HSE06@PBE predicts that a two-dimensional structure of S₂W (in-plane uniaxial ε = +0.5%, ⊥ shortest lattice translation) has a calculated E_g (direct) of 2.458 eV.
GW (G₀W₀@PBE) gives epsilon-FeSi (remark: doubtful: the step to a band edge, which was taken from another method's bands, may not hold here) a calculated E_g (direct) of 0.214 eV. As measured, FeSi (P213) has a smallest direct gap of 0.07 eV (cubic FeSi (B20), single crystal, 7 K, spectroscopic ellipsometry).
r2SCANh predicts that O₆Sr₂TiZr (P4/mmm) has a calculated E_g (direct) of 3.692 eV.
LDA gives In3Ga2AlN6 (Cm) (+1% uniaxial strain along [001], other dimensions held) a calculated E_g (direct) of 0.490 eV.
GLLB-SC gives MgO₄Zn₃ (P3m1) (-1.6% biaxial strain parallel to (0001)) a calculated E_g (direct) of 2.989 eV. Experimentally, MgO4Zn3 (alloy, P63mc) has a band gap of 3.83 eV (film, optical absorption).
GGA-PBEsol predicts that AlLa₂O₆Sc (P4/mmm) (P = 1.5 GPa) has a calculated E_g (direct) of 2.852 eV.
GW (G₀W₀@PBEsol) gives InVP2Br2 (Pm) a calculated E_g (direct) of 0.488 eV.
GGA-PBEsol gives Ba2SrHf3O9 (Amm2) (on the lattice of Ba2SrTi3O9) a calculated E_g (direct) of 3.636 eV.
HSE06@PBE gives a sheet of BiSb3Se3Te3 a calculated E_g (direct) of 1.432 eV.
HSE06 predicts that 2H-GeSi (-1.2% uniaxial strain parallel to [112̄0]) has a calculated E_g (direct) of 1.089 eV.
HSE06@PBE predicts that AlGa₃N₄ (P3m1) (P = 20 GPa) has a calculated E_g (direct) of 4.376 eV. Measurements on AlGa3N4 (alloy, P63mc) find a band gap of 3.95 eV (film, 106 nm, 300 K, spectroscopic ellipsometry).
rVV10 gives BN (P6̄m2) a calculated E_g (direct) of 4.428 eV. In experiments on BN (hexagonal (h-BN), P63/mmc), the smallest direct gap is 6.45 eV (film, doped, 300 K, photocurrent excitation spectroscopy).
HSE06 gives K4Cl3Br (R-3m) (+3% biaxial strain in the (0001) plane, other dimensions held) a calculated E_g (direct) of 5.774 eV.
GW (G₀W₀@PBE) predicts that LiCaSb (P4/nmm) (+2% biaxial strain in the (001) plane) has a calculated E_g (direct) of 1.784 eV.
GGA-PBE gives MgH2 (P42/mnm) (at 16 GPa) a calculated E_g (direct) of 4.903 eV.
PBEsol+D3(BJ) predicts that GeSiN2O (P21) (+3% biaxial strain in the (100) plane, other dimensions held) has a calculated E_g (direct) of 2.977 eV.